Computed values

r2SCAN run on CaWO4 (I41/amd) finished: W 5d orbital occupancy per atom = 3.2, occupied W 5d band centre relative to the VBM = -3.31 eV, O 2p orbital occupancy per atom = 4.9, occupied O 2p band centre relative to the VBM = -1.72 eV
r2SCAN + SOC run on K2GeSe2S (C2/m, #12) finished: spin splitting of the valence band = 0.00 meV, k-linear spin-splitting coefficient of the valence band = 0.00 eV Å, conduction-band spin splitting = 0.00 meV, spin-splitting coefficient α for conduction electrons = 0.00 eV Å
r2SCAN run on spinel CuCo2Se4 finished: ε_2 at 3 eV excluding the intraband (Drude) term = 11, ε_2 at 5 eV excluding the intraband (Drude) term = 4.2
r2SCAN run on EuAu5 (P6/mmm, #191) finished: m(Eu) = 6.86 μB; vs measured: ordered moment 7 μB (single crystal, for Eu, 2 K, saturation magnetisation)
r2SCAN shifted to the HSE06 gap run on K5H3S5O14 (C2/m, #12) finished: real part of the refractive index for E ∥ c at 589 nm = 1.55, b-axis refractive index at 589 nm = 1.58, refractive index n at 589 nm for polarisation normal to (100) = 1.61
r2SCAN run on Y2RhIr3P4 (P-4m2, #115), Mössbauer hyperfine parameters of 193Ir finished: ⟨δ⟩ relative to Ir metal = 0.26 mm/s
r2SCAN+rVV10 run on ordered Sn3AsTe1.5S0.5 (C2/m, #12) finished: resistivity–mean free path product along the worst axis = 24.6 ×10⁻¹⁶ Ω m²
r2SCAN run on Ca3Zn2Sn3 (Cmcm, #63) finished: DOS(E_F) (with SOC) = 0.19 per eV per atom
r2SCAN run on Sr5Ir2Zn5 (C2/m, #12) finished: atomic volume = 27.1 A^3/atom
r2SCAN run on Hf3NiRh2InAl2 (Amm2, #38) finished: reflectivity at 450 nm = 53 %, reflectivity at 550 nm = 52 %, reflectivity at 633 nm = 51 %, reflectivity at 650 nm = 52 %
HSE06 run on Tl3Ce3NpS8 (R-3m) finished: computed band gap = 1.90 eV
r2SCAN shifted to the HSE06 gap run on AgTa(PO4)2 (C2/m, #12) finished: b-axis refractive index at 589 nm = 1.74, RI at 589 nm (39° from the c axis) = 1.76, index of refraction at 30° to the a-axis for a wavelength of 589 nm = 1.77
r2SCAN+rVV10 run on Mg(ClO4)2·4H2O (C2/m, #12) finished: absolute value of the nuclear quadrupole coupling constant of chlorine = 2.95 MHz, highest Cl NQR frequency = 1.52 MHz
r2SCAN+U+rVV10 run on MgMnBr6 (P-31m, #162) finished: mean Bader atomic volume of magnesium = 5.7 Å^3, mean Bader atomic volume of manganese = 9.7 Å^3, mean Bader atomic volume of bromine = 35.5 Å^3
r2SCAN+rVV10 run on Y6NiBr10 (P-1, #2) finished: m_e* (18° from [001]) = 0.53 mₑ, conduction-band effective mass 22° off the bc-plane normal = 0.77 mₑ, electron effective mass at 9° from the normal to the ac plane = 1.7 mₑ
r2SCAN run on V2ZnAl (P4/mmm, #123) finished: closest V–V contact distance = 2.64 angstrom, nearest-neighbour Zn–Al distance = 2.64 angstrom